[r2SCAN] cubic Au3 Cu1 (space group No. 221), Li-for-Cu substitution, 1-in-8 replacement: cell parameter a = 4.016 Å, mean distance between the dopant and its 12 nearest neighbours = 2.843 Å, ΔV/V (per-atom volumes) = 0.113 %
[r2SCAN] α-TeO2 (space group P41212), neutral O interstitial, 24-atom cell: theoretical max. energy gap near E_F = 2.376 eV, theoretical energy gap between occupied and unoccupied states = 2.376 eV [experiment: undoped TeO2 (P41212): band gap 3.58 eV (powder, 295 K, diffuse reflectance)]
[PBEsol] fluorite-type SrF2, neutral vacant Sr site, 24 atoms per supercell: M_tot per cell = 2 Bohr magnetons, highest spin moment of any atom = 0.172 Bohr magnetons
[PBEsol] rock-salt SnSe (space group No. 225): cell parameter a = 5.942 Å, ρ_calc = 6.259 g/cm3, ⟨d_NN⟩ = 2.971 Å, shortest nearest-neighbor distance = 2.971 Å [experiment: a = 6.02 Å (cF8); SnSe (orthorhombic distorted rock salt, Pnma): density 6.18 g/cm³ (300 K)]